With MACE-MPA-0 (machine-learned potential), we obtain for NaNbO<sub>3</sub> (R3m) (+1.6% (0001) biaxial strain) a volume of 13.4 Å³/atom. As measured, unstrained NaNbO3 (Pbcm) has a volume of 11.88 Å³/atom (diffraction).
With PET-MAD-S 1.6 (machine-learned potential), we obtain for zinc-blende GaN (F-43m) a volume of 11.4 Å³/atom. In experiments on GaN (P63mc), the volume is 11.52 Å³/atom (diffraction).
With PBEsol, we obtain for ordered GaAs<sub>0.6</sub>Sb<sub>0.4</sub> (Cm) (-1.2% (001) biaxial strain) a volume of 24.5 Å³/atom.
With PBE, we obtain for In2PN (P-4m2) a volume of 20.8 Å³/atom.
With PBE, we obtain for CoCuGa<sub>2</sub> (Pmn2<sub>1</sub>) a volume of 13.3 Å³/atom.
Calculations on SnGe (F-43m) with r²SCAN yield a volume of 28.8 Å³/atom.
With PBEsol, we obtain for PtNi3SiGe3 (Pm) (-1.6% biaxial strain in the (001) plane) a volume of 13.4 Å³/atom.
With MACE-MPA-0 (machine-learned potential), we obtain for Pb<sub>2</sub>Rh (I4/mcm) a volume of 22.9 Å³/atom. In the lab, Pb2Rh (I4/mcm) shows a volume of 21.64 Å³/atom (diffraction).